Computed values

Calculations on Cd at the Zn position (Cd_Zn) (site 1 of 4) in magnesium zinc oxide (MgZn7O8) in C2/m (site fraction 1/21) with r2SCAN-L (remark: doubtful: it includes the strain energy of another functional's geometry) yield a substitution energy of 0.98 eV.

With GGA-PBEsol, we obtain for palladium platinum zinc oxide (Pd2PtZn2O8) in C2/m an energy of formation of -0.77 eV per atom.

Calculations on the Rh-Co compound Rh2Co3 in R-3m with MS-PBEl yield a net moment of 1.45 μB per atom.

With PET-OMat-S (machine-learned potential), we obtain for a neutral vacancy on the Cl sublattice (V_Cl) in rubidium hexachlorotechnetate (Rb2TcCl6) in Fm-3m (36-atom supercell, referenced to the pure elements) a defect formation energy of 2.26 eV.

With HSE, we obtain for a (010) slab of copper niobium oxide (CuNbO3) in P-1 (18.0 Å thin film) a calculated smallest direct gap of 2.262 eV. As measured, bulk CuNbO3 (C2/m) has a smallest direct gap of 2.09 eV (powder, diffuse reflectance).

Calculations on a neutral interstitial H atom (H_i) in Ti-Nb compound Ti3Nb2 in I4/mmm (supercell size: 25 atoms, chemical potential limit: Nb-rich) with GGA-PBEsol yield a defect formation energy of -0.62 eV.

With GGA-PBEsol, we obtain for the Rh-Sn compound Rh3Sn in I4/mmm a volume of 14.9 Å³ per atom.

With vdW-DF2, we obtain for barium calcium bromide (BaCa2Br6) in P-31m a calculated smallest direct gap of 4.445 eV.